| Formula | Space group | Case | Functional | Remark | Average volume per atom [Å³/atom] | lab value |
|---|---|---|---|---|---|---|
| HfZr2TiN4 | Imma | Imma order with 46% unlike pairs | PET-OMAD-S (machine-learned potential) | - | 11 | - |
| tetragonal BaSiO2S | P4/mmm | - | MACE-MPA-0 (machine-learned potential) | - | 15 | - |
| monoclinic MgMnCl2Br2 | C2/m | - | LDA | - | 22 | - |
| orthorhombic MgGeN2 | Pna21 | -1.5% biaxial strain in the (001) plane | PET-OMat-S (machine-learned potential) | - | 12 | - |
| L12 Pt3Fe | Pm-3m | - | GGA-PBE | not the ground state | 15 | volume = 14.42 Å³/atom (diffraction) |
| rhombohedral InSbSeTe2 | R3m | +1.5% uniaxial deformation along [1-100] | LDA | - | 28 | - |
| spinel ZnGa2O4 | Fd-3m | - | SevenNet-l3i5 (machine-learned potential) | - | 11 | - |
| orthorhombic Sn2AuPd5 | Amm2 | at p = 12 GPa | GGA-PBEsol | - | 15 | - |